Calculated properties

compound	space group	system	method	result	experiment
hexagonal ZnSe	-	-	PET-OMat-S+D3(BJ) (machine-learned potential)	bulk modulus B$_{0}$ 62 GPa	ZnSe (F-43m): bulk modulus 64.9 GPa (polycrystal, ultrasonic pulse-echo overlap)
TaNbAs$_{2}$	Imm2	-	r²SCAN	E$_{f}$ -0.71 eV per atom	-
Bi$_{2}$Sb$_{2}$As$_{3}$Br$_{3}$	Cm	[010] axis strained uniaxially by -1.2%	PBE+D3(BJ)	largest Bi–ligand distance in the first coordination shell 2.982 angstrom; average transverse strain 0.487 %	-
Ag$_{5}$Pb$_{2}$O$_{6}$	P-31m	(11-20) in-plane biaxial strain of -1%	WC	density of electronic states g(E) within roughly 0.4 eV on either side of the Fermi level 0.118 states/eV per atom	-